SnZrI4Cl2 (P-1) / PBEsol / nearest-neighbor distance averaged over I atoms: 2.843 Å
rock salt sodium hydride / LDA / isotropic Poisson ratio (VRH): 0.174 / longitudinal wave velocity of the polycrystalline aggregate: 6.141 km/s / transverse sound velocity vt of the polycrystalline aggregate: 3.857 km/s / θD from the mean sound velocity: 539.0 K
WAu (Cmme), on the lattice of NbAu / r2SCAN (remark: without LO-TO splitting) / maximum zone-center phonon frequency (no LO-TO splitting): 153 cm-1
Al₂Zn₂La (P4/mmm, No. 123) / MACE-MPA-0 (machine-learned potential) / atomic volume: 20 Å3/atom [experiment: Al2Zn2La (I4/mmm): volume = 20.29 Å³/atom (diffraction)]